Computed values

indium antimonide, on the lattice of GaSb by DFT (PBE) -> theoretical VBM–CBM gap 0.6 eV; vs experiment: unstrained InSb (F-43m): band gap 0.17 eV (298 K)
magnesium titanate (C2/c, #15) by r2SCAN meta-GGA -> theoretical VBM–CBM gap 4.4 eV; vs experiment: MgTiO3 (geikielite, R-3): band gap 3.7 eV
Mo3SnS8 (Pmm2, #25) by SCAN -> theoretical VBM–CBM gap 0.0 eV
β-GaS (P63/mmc), +2% biaxial strain in the (0001) plane by HSE06@PBE -> theoretical VBM–CBM gap 1.9 eV; vs experiment: unstrained GaS (P63/mmc): band gap 2.5 eV
Ga5P2As3 (R3m, #160), on the lattice of In5P2As3 by HSE03 -> theoretical VBM–CBM gap 0.0 eV; vs experiment: unstrained GaAs0.6P0.4 (alloy, F-43m): band gap 1.91 eV (300 K)
W2SSe3 (P-6m2, #187) by HSE06@PBE -> theoretical VBM–CBM gap 1.0 eV
wurtzite magnesium oxide, +2.4% uniaxial strain along [0001], other dimensions held by GW (G0W0 from PBE) -> theoretical VBM–CBM gap 5.6 eV; vs experiment: unstrained MgO (Fm-3m): band gap 8.0 eV (probably optical gap)
LaNbO4 (I41/a), -3% biaxial strain in the (001) plane by DFT (PBE) -> theoretical VBM–CBM gap 4.1 eV; vs experiment: unstrained LaNbO4 (monoclinic fergusonite, C2/c): band gap 4.35 eV (powder, UV-vis diffuse reflectance)
Ga2YBN4 (Cm) by HSEsol -> theoretical VBM–CBM gap 2.3 eV
Mg3Au (P63/mmc, #194), +1.6% biaxial strain in the (0001) plane by r2SCAN+D3(BJ) -> theoretical VBM–CBM gap 0.0 eV
Ca2AgSn (Amm2, #38), +1.2% biaxial strain in the (100) plane by DFT (PBEsol) -> theoretical VBM–CBM gap 0.0 eV
MoSn2 (P6222) by HSE06 hybrid DFT (remark: doubtful: the step to a band edge, which was taken from another method's bands, may not hold here) -> theoretical VBM–CBM gap 0.7 eV
Cu2AlGaO4 (P-3m1, #164) by GW (G0W0 from PBE) -> theoretical VBM–CBM gap 2.3 eV; vs experiment: CuAl0.5Ga0.5O2 (alloy, R-3m): band gap 2.84 eV (optical absorption)
Sb2PI (P3m1, #156) by r2SCAN+D3(BJ) -> theoretical VBM–CBM gap 0.0 eV
Sc2GaAlO6 (Cm, #8), -0.75% uniaxial strain along [100] by DFT (PBEsol) -> theoretical VBM–CBM gap 2.8 eV
LaYCr2O6 (R3, #146) by DFT (PBEsol) -> theoretical VBM–CBM gap 1.4 eV
Li8Se3O (Pm-3m, #221) by HSE06@PBE -> theoretical VBM–CBM gap 3.3 eV
Cs2PbZnBr6 (Pmm2, #25), at 1 GPa by r2SCAN meta-GGA -> theoretical VBM–CBM gap 2.4 eV
SnPtS3Se (P3m1, #156) by DFT (PBE) -> theoretical VBM–CBM gap 0.6 eV
HgSnSeTe (R3m, #160) by WC -> theoretical VBM–CBM gap 0.0 eV
SnGeSi14 (P-42m), +4.5% uniaxial strain along [001], other dimensions held by HSE06@PBE -> theoretical VBM–CBM gap 0.8 eV
Ta3Nb3C4 (P3m1, #156), on the lattice of Hf3Nb3C4 by r2SCAN meta-GGA -> theoretical VBM–CBM gap 0.0 eV
MgBe2N2 (P-3m1, #164) by GW (G0W0 from LDA) -> theoretical VBM–CBM gap 5.9 eV
Li2TaNbO6 (R3, #146), +3.6% biaxial strain in the (0001) plane, other dimensions held by HSE06@PBE -> theoretical VBM–CBM gap 5.3 eV